Computed values

Mo3Nb [#65], -1% [010] uniaxial strain
functional: PET-OMat-S (machine-learned potential)
average volume per atom: 16.3 Å3/atom

As3Ga2In4Sb3 [#38], at a pressure of 1.5 GPa
functional: PBEsol
average volume per atom: 23.2 Å3/atom

Ta2MoCo9 [R3m], +1.6% biaxial strain in the (0001) plane
functional: MACE-MPA-0 (machine-learned potential)
average volume per atom: 12.2 Å3/atom

Cd5S4Se [#44]
functional: PET-MAD-S 1.6 (machine-learned potential)
average volume per atom: 26.0 Å3/atom

GaSb, biaxially strained by +1% in the (001) plane
functional: PBEsol
average volume per atom: 28.8 Å3/atom

NiF2 [R-3m], at 3 GPa
functional: rev-vdW-DF2
average volume per atom: 10.9 Å3/atom
measured: NiF2 (P42/mnm) at ambient pressure: volume 11.11 Å³/atom (diffraction)

Hg5SeTe4 [Imm2]
functional: r2SCAN
average volume per atom: 34.3 Å3/atom

AsB2N [#156]
functional: PBEsol
average volume per atom: 9.6 Å3/atom

Al3AsPSb [#156]
functional: r2SCAN
average volume per atom: 24.1 Å3/atom

hexagonal MoP, biaxially strained by -0.5% in the (0001) plane
functional: PBE
average volume per atom: 14.5 Å3/atom
measured: unstrained MoP (P-6m2): volume 14.35 Å³/atom (diffraction)

hcp Ir
functional: PBE
average volume per atom: 14.5 Å3/atom
measured: Ir (Fm-3m): volume 14.15 Å³/atom (diffraction)

LaLuO3 [#164], at a pressure of 3 GPa
functional: PBE
average volume per atom: 14.3 Å3/atom